First-principles data

Within r2SCAN meta-GGA, the (100) CdHg2S3 surface in Cmc2_1 (6.2 Å film) is found to have an electron affinity χ of 3.97 eV. AlGa3Te10 in Cm was studied in r²SCAN+rVV10, where its average distance from Ga to its 4 nearest neighbors equals 2.661 Å and its average distance from Al to its 4 nearest neighbors equals 2.652 Å. Within HSE06 hybrid DFT, the neutral Au vacancy (V(Au)) (site 6 of 7) in MnAu14Ge in Amm2 (32-atom cell, from the pure elements) (remark: doubtful: it includes the strain energy of another functional's geometry) is found to have a defect formation enthalpy ΔHf of 0.61 eV. Within PET-OMAD-S+D3(BJ) (machine-learned potential), Al2SeSTe in Cc is found to have a transverse acoustic velocity vT in polycrystalline form of 2.367 km/s and a Debye characteristic temperature from elastic data of 267.1 K. N-site F (F(N)) (next to 6 Ta) in Ta2VN3 in P-6m2 (1 in 12) was studied in r2SCAN meta-GGA, where its substitution energy equals 2.63 eV. Pt-site Al (Al(Pt)) in Ba2PtZn3Ga4 in P-4m2 (1 in 4) was studied in HSE06 hybrid DFT, where its density of states within about 0.4 eV of the Fermi energy equals 0.396 states/eV per atom. A neutral Nb vacancy (site 4 of 4) in Nb2WAlC2 in P3m1 (48-atom cell, from the pure elements) was studied in HSE06 hybrid DFT (remark: doubtful: it includes the strain energy of another functional's geometry), where its defect formation enthalpy ΔHf equals 4.77 eV. Within HSE06 hybrid DFT, Ca4Pd3PtIn2 in P1 is found to have a formation energy of -0.86 eV atom⁻¹. the (110) Nb2VW surface in Fm-3m (6.7 Å film) was studied in HSE06 hybrid DFT, where its electron work function equals 4.82 eV. Within DFT-LDA, Cu-site In (In(Cu)) in Cu3AsS4 in P-43m (1 in 12) is found to have a density of states within about 0.4 eV of the Fermi energy of 0.361 states/eV per atom. Within PBEsol+SOC, ZrTaCoNi3 in R3m (remark: doubtful: the average over energy may be far from the value at the Fermi level itself, and can even change the other way) is found to have a density of states within about 0.4 eV of the Fermi energy of 1.142 states/eV per atom. Within HSE06 hybrid DFT, Sr4TaTi3O12 in Im-3m is found to have a density of states within about 0.4 eV of the Fermi energy of 0.151 states/eV per atom. W-site Sn (Sn(W)) (11-fold site) in WAl4 in Cm (1 in 6) was studied in DFT (PBEsol), where its density of states within about 0.4 eV of the Fermi energy equals 0.289 states/eV per atom. Ti2Ni2GeSi in Pmc21 was studied in vdW-DF-cx, where its calculated band gap equals 0.00 eV. Experiment gives VCl3 (R-3) a band gap of 2.08 eV (film, 1 layer, 4.3 K, scanning tunnelling spectroscopy). Within r²SCAN+D3(BJ), a sheet of VCl3 in P-31m (1 layer) is found to have a calculated band gap of 0.56 eV. The (11-20) surface of Cd3ZnSTe3 in R3m (8.8 Å film) was studied in HSE06 hybrid DFT, where its surface formation energy equals 0.21 J m⁻². the (110) BaCaAu2 surface in Fm-3m (10.7 Å film) was studied in HSE06 hybrid DFT, where its calculated band gap equals 0.00 eV. Within rev-vdW-DF2, a neutral Pt-on-Ge antisite (Pt(Ge)) in Zr6PtGe2 in P31m (27-atom cell) is found to have a density of states within about 0.4 eV of the Fermi energy of 0.994 states/eV per atom. Within MVS, PdNi2P in Cmcm is found to have a calculated band gap of 0.00 eV. Neutral H at an interstitial site (H(i)) in La6SiP2Se3 in C2/m (36-atom cell) was studied in DFT (PBEsol), where its density of states within about 0.4 eV of the Fermi energy equals 0.359 states/eV per atom. Within HISS, the neutral Mo vacancy (V(Mo)) (next to 6 Mo, 3 Ni and 3 Ru) in Mo3Ru2Ni in P-6m2 (54-atom cell) is found to have a density of states within about 0.4 eV of the Fermi energy of 0.621 states/eV per atom. YIrZn in Cmcm was studied in r2SCAN meta-GGA, where its a equals 4.132 Å, its unit cell dimension b equals 9.885 Å and its unit-cell parameter c equals 5.536 Å. Ir2InGa in P4/mmm was studied in DFT (PBEsol), where its density of states within about 0.2 eV of the Fermi energy equals 0.319 states/eV per atom, its average Fermi velocity equals 7.541 10⁵ m/s, its polycrystalline shear modulus in the Voigt-Reuss-Hill approximation equals 79.42 GPa, its polycrystalline Young's modulus (Hill) equals 212.5 GPa, its second-order elastic constant C11 equals 361.2 GPa and its second-order elastic constant C12 equals 118.5 GPa. Within DFT (PBEsol), the neutral Sr vacancy (V(Sr)) (9-fold site) in Sr2HgP2 in Cmc2_1 (30-atom cell, from the pure elements) is found to have a defect formation enthalpy ΔHf of 4.30 eV. In2AlAs3 in P6_3mc was studied in r2SCAN meta-GGA, where its volume per atom equals 26.5 Å³/atom. Within v2-sregTM, a slab model of the (101) surface of CuInSn (about 11 Å thick ({111} on the underlying cubic axes), with Pd for the outermost In) is found to have an electron work function of 4.43 eV. The (100) surface of SrCa2Ga2 in I4/mmm (9.7 Å film) was studied in DFT (PBEsol), where its density of states within about 0.2 eV of the Fermi energy equals 0.896 states/eV per atom. In3Al2Ga2P2As5 in Cm was studied in N12, where its calculated band gap equals 0.78 eV. Neutral O at an interstitial site (O(i)) in Ca2Ir2GaSi in P4mm (24-atom cell, from the pure elements) was studied in DFT-LDA (remark: doubtful: it includes the strain energy of another functional's geometry), where its defect formation enthalpy ΔHf equals -5.26 eV. Within HSE06 hybrid DFT, Nb-site Sb (Sb(Nb)) in tetragonal KNbO3 (12.5% Sb) (remark: doubtful: the cells may differ in a second way, such as a distortion that only some of them made, so their differences needn't come from the stated change) is found to have a calculated max. energy gap near EF of 3.740 eV and a calculated gap between the highest occupied and lowest unoccupied levels of 3.740 eV. The (110) surface of LaYAgZn in F-43m (15.5 Å film) was studied in HSEsol, where its electron work function equals 3.24 eV. Within r2SCAN meta-GGA, vanadium-site Hf (Hf(V)) (site 2 of 3) in Ba5V5O14 in P-3m1 (1 in 5) (remark: doubtful) is found to have an a of 5.856 Å, a unit-cell parameter c of 12.06 Å, a ⟨dNN⟩ (dopant site, 6-fold coordination) of 2.077 Å and an atomic volume change ΔΩ/Ω0 of 3.171 %.